DFT results

When orthorhombic Ba4Ru3O10 in Cmce is calculated with MS2, the bulk modulus is 107 GPa. In experiments on Ba4Ru3O10 (Cmce), the bulk modulus is 113.3 GPa (X-ray diffraction to 5.4 GPa).
We ran r²SCAN0 on delafossite CoPdO2 in R-3m and found that its bulk modulus is 247 GPa. Experiment gives CoPdO2 (R-3m) a bulk modulus of 224 GPa (delafossite, 3rd-order Birch-Murnaghan fit, high-pressure XRD).
We ran PBE0 on rock-salt KBr in Fm-3m and found that its bulk modulus is 14 GPa. Experimentally, it has a bulk modulus of 15.5 GPa (298 K, adiabatic).
We ran r²SCAN, Reuss's bound, as under hydrostatic pressure on orthorhombic Be4Si2O7(OH)2 in Cmc2_1 and found that its bulk modulus is 73 GPa. Measurements on it find a bulk modulus of 70 GPa (bertrandite, single crystal, isothermal, static compression).
When PdH in Fm-3m is calculated with B3LYP, the bulk modulus is 159 GPa. In the lab, it shows a bulk modulus of 130 GPa (298 K, DAC XRD compression).
When rock-salt AgCl in Fm-3m is calculated with r²SCAN0, the bulk modulus is 48 GPa. Measurements on AgCl (Fm-3m) find a bulk modulus of 42 GPa (300 K, isothermal, from elastic constants).
We ran BEEF-vdW, Reuss's bound, as under hydrostatic pressure on AlO(OH) in Pmn21 and found that its bulk modulus is 125 GPa. When it is measured, the bulk modulus is 152 GPa (powder, static compression).
We ran optB86b-vdW on kosmochlor (NaCrSi2O6) and found that its bulk modulus is 122 GPa. As measured, it has a bulk modulus of 127.5 GPa (single crystal, single-crystal X-ray P-V data to 9.28 GPa).
When GaAs is calculated with revPBE, the bulk modulus is 57 GPa. As measured, GaAs (F-43m) has a bulk modulus of 77 GPa (zincblende).
When hexagonal Ti5Si3 in P6_3/mcm is calculated with optB88-vdW, the bulk modulus is 139 GPa. When it is measured, the bulk modulus is 140 GPa (single crystal, Hill average of elastic constants measured by resonance).
We ran rev-vdW-DF2 on Cu and found that its bulk modulus is 148 GPa. In the lab, it shows a bulk modulus of 137 GPa (fcc, 298 K).
We ran PET-MAD, Reuss's bound at 300 K, on a structure that the potential relaxed and DFT didn't on antifluorite Mg2Pb and found that its bulk modulus is 38 GPa. When it is measured, the bulk modulus is 38.6 GPa.
We ran revPBE on scheelite-type LiGdF4 and found that its bulk modulus is 67 GPa. When it is measured, the bulk modulus is 76 GPa (Birch-Murnaghan fit).
We ran RPA on cubic AuIn2 in Fm-3m (at the r2SCAN geometry) and found that its bulk modulus is 68 GPa.
When Cs2W3O9(TeO3) in P63 is calculated with HSEsol, Reuss's bound, as under hydrostatic pressure, the bulk modulus is 46 GPa.
We ran r²SCAN+D3 on inverse spinel NiFe2O4 in Imma (remark: D3 may have made this false) and found that its bulk modulus is 204 GPa. Experiment gives NiFe2O4 (trevorite, Fd-3m) a bulk modulus of 182.3 GPa (adiabatic, ultrasonic).